{"formula": "Pb2SO5", "sg": "C2/m", "case": "-1% uniaxial strain along [010]", "experimental value": "Pb2SO5 (C2/m): a = 13.769, b = 5.698, c = 7.079 Å (X-ray diffraction, on the paper's own axes); unstrained Pb2SO5 (lanarkite, C2/m): density 6.92 g/cm³ (given as specific gravity)", "xc": "DFT (PBE)", "lattice constant a [Å]": 14.05, "lattice parameter b [Å]": 5.749, "c lattice constant [Å]": 7.213, "density [g/cm3]": 6.604, "average nearest-neighbor distance [Å]": 1.810, "minimum first-shell distance around Pb [Å]": 2.310}
{"formula": "Ag2GaAlS4", "sg": "Ama2", "xc": "HSEsol", "computed electronic band gap [eV]": 0.9}
{"formula": "AgInSe2", "sg": "I41/amd", "experimental value": "AgInSe2 (I-42d): band gap 1.18 eV", "xc": "hybrid DFT (HSE06)", "computed electronic band gap [eV]": 0.0}
{"formula": "SnSiC2", "sg": "P-6m2", "xc": "r2SCAN+rVV10", "remark": "doubtful", "hole conductivity effective mass (directional harmonic mean) [m_e]": 0.311}